Calculated properties

| Crystal | Symmetry | Case | Functional | Remark | V/N [Å³ per atom] | expt. |
|---|---|---|---|---|---|---|
| ZrTiRu | I4mm, no. 107 | - | SOGGA | - | 16.5 | - |
| LiIrAs<sub>2</sub>O<sub>6</sub> | R3, no. 146 | - | PBEsol | doubtful: two programs disagree under PBEsol | 11.9 | - |
| AgCu<sub>2</sub>PSe<sub>4</sub> | I-42m, no. 121 | - | WC | - | 21.4 | - |
| Ba3InO | Pm-3m | +2% biaxial strain in the (001) plane | r2SCAN | - | 34.1 | - |
| Heusler TaCo<sub>2</sub>Al | - | -1.5% [110] uniaxial strain | SevenNet-0 (machine-learned potential) | - | 13.2 | - |
| K<sub>2</sub>TeBr<sub>4</sub>I<sub>2</sub> | I4/m, no. 87 | (001) in-plane biaxial strain of +3% | PET-MAD-S 1.6 (machine-learned potential) | - | 38.3 | - |
| CaMg3 | P63/mmc | - | revTPSS | - | 26.7 | - |
| CaMg<sub>5</sub>As<sub>4</sub> | P-3m1, no. 164 | (10-10) in-plane biaxial strain of -3% | PBEsol | - | 21.1 | - |
| In<sub>3</sub>BN<sub>2</sub>P<sub>2</sub> | P-4m2, no. 115 | - | HSE06 | - | 16.6 | - |
| A15 W | - | -0.5% [110] uniaxial strain | r2SCAN | - | 16.1 | unstrained W (Pm-3n): volume 16.42 Å³/atom (diffraction) |
| LiRhS<sub>2</sub> | P-3m1, no. 164 | - | r2SCAN | - | 15.7 | - |
| MoPd<sub>5</sub> | Cmmm, no. 65 | - | r2SCAN | - | 14.9 | - |